Simulation summary

Task: estimate the DFT (PBE) result for the (010) surface of BaCa2F6 in Immm (11.7 Å film).
Answer: electron affinity 1.9 eV

Q: What does DFT (r2SCAN) give for the (001) orthorhombic perovskite MgGeO3 surface (7.4 Å thick film)?
A: The electron affinity is 4.6 eV.

Q: What does r²SCAN+rVV10 give for a (0001) film of MgTiO3 (about 9 Å thick, with Ge for the outermost Mg)?
A: The electron affinity is 3.8 eV.

Task: estimate the HSE06@PBE result for the (110) LiAgTe surface in F-43m (11.5 Å thick film).
Answer: electron affinity 2.9 eV

Q: What does rev-vdW-DF2 give for a 2D slab of GeBi2Te4 in R-3m (layer count 1)?
A: The electron affinity is 4.4 eV.

Q: What does DFT (PBE) give for the (010) ordered PbS0.8Te0.2 surface in C2/m (6.5 Å thick film)?
A: The electron affinity is 4.3 eV.

Task: estimate the DFT (PBEsol) result for a sheet of W2MoS3Se3 (remark: doubtful).
Answer: electron affinity 3.6 eV

Q: What does HSEsol give for the (010) ordered Sc0.8Al0.2N surface in Immm (4.4 Å thick film)?
A: The electron affinity is 2.3 eV.

Q: What does DFT-LDA give for the (11-20) h-MgO surface in P63/mmc (5.3 Å thick film)?
A: The electron affinity is 2.4 eV.
In experiments on MgO (Fm-3m), the electron affinity is 1 eV.

Q: What does HSE06@PBE give for the (001) scheelite-type CaZnF4 surface (5.5 Å thick film)?
A: The electron affinity is 2.6 eV.

Task: estimate the rSCAN result for the (100) Hg2MgSeTe2 surface in I-4m2 (4.6 Å thick film).
Answer: electron affinity 4.2 eV

Task: estimate the revPBE result for the (110) WSnS2Te2 surface in Imm2 (10.7 Å thick film).
Answer: electron affinity 4.6 eV

Q: What does DFT (PBEsol) give for the (111) Ge surface (6.7 Å thick hydrogen-passivated film)?
A: The electron affinity is 4.1 eV.

Q: What does DFT (PBEsol) give for the (10-10) surface of wurtzite InN in P63mc (9.3 Å film)?
A: The electron affinity is 4.8 eV.
Measurements on InN (P63mc) find an electron affinity of 5.8 eV.

Q: What does DFT (r2SCAN) give for the (100) ZrO2 surface in C2/m (12.6 Å thick film)?
A: The electron affinity is 2.6 eV.
In the lab, ZrO2 (phase not stated) shows an electron affinity of 2.5 eV.

Q: What does hybrid DFT (HSE06) give for a 2D slab of ordered Bi2Te2.5S0.5 (remark: doubtful)?
A: The electron affinity is 4.4 eV.

Q: What does DFT (PBEsol) give for the (010) surface of YSc3InN5 in Imm2 (9.2 Å film)?
A: The electron affinity is 3.1 eV.

Task: estimate the DFT (PBE) result for the (100) GeTe surface in Pnma (18.0 Å thick film).
Answer: electron affinity 3.7 eV
Measurements on GeTe (R3m) find an electron affinity of 4.2 eV (2e+20 carriers per cm³, from Al-Al2O3-GeTe junction, tunnelling).

Q: What does DFT-LDA give for a 2D slab of ordered GeS0.5Se0.5 in P21/m (N = 3 layers)?
A: The electron affinity is 3.9 eV.

Task: estimate the PBE+D3(BJ) result for a 2D slab of PtSSe in P21/m (N = 3 layers).
Answer: electron affinity 4.7 eV

Task: estimate the PBE+D3 result for the (010) In3Al2GaN6 surface in Cm (10.0 Å thick film).
Answer: electron affinity 4.3 eV

Q: What does PBEsol+D3 give for the (010) surface of LiC in Immm (7.2 Å film)?
A: The electron affinity is 3.5 eV.

Task: estimate the PBEsol+D3 result for a 2D slab of CdCl2 in R-3m (N = 3 layers).
Answer: electron affinity 4.1 eV

Task: estimate the DFT (PBEsol) result for the (100) rutile GeO2 surface in P42/mnm (4.4 Å thick film).
Answer: electron affinity 5.9 eV

Task: estimate the HSE06@PBE result for a 2D slab of PbBrI in P3m1 (layer count 1) (remark: doubtful).
Answer: electron affinity 3.8 eV

Task: estimate the DFT-LDA result for a sheet of In2SeS in P-3m1 (2 layers).
Answer: electron affinity 5.0 eV

Task: estimate the HSE06@PBE result for the (0001) β-Si3N4 surface (7.3 Å thick film).
Answer: electron affinity 3.4 eV
In the lab, Si3N4 (amorphous) shows an electron affinity of 2.1 eV.

Task: estimate the PBE+D3(BJ) result for the (11-20) Al3P2As surface in P3m1 (3.9 Å thick film).
Answer: electron affinity 3.8 eV

Q: What does HSE06@PBE give for the (11-20) ordered Mg0.5Cd0.5Te surface in R3m (9.2 Å thick film)?
A: The electron affinity is 3.4 eV.

Q: What does HSE06@PBE give for a (001) slab of HfO2 (film thickness ~10 Å)?
A: The electron affinity is 1.6 eV.

Task: estimate the DFT (PBE) result for the (110) ordered Sn0.5Ge0.5 surface in F-43m (8.6 Å thick hydrogen-passivated film).
Answer: electron affinity 3.5 eV

Q: What does PBE0@PBE give for the (001) rock-salt RbCl surface (16.3 Å thick film)?
A: The electron affinity is 0.6 eV.
In the lab, RbCl (Fm-3m) shows an electron affinity of 0.5 eV (film, photoelectric yield with synchrotron radiation).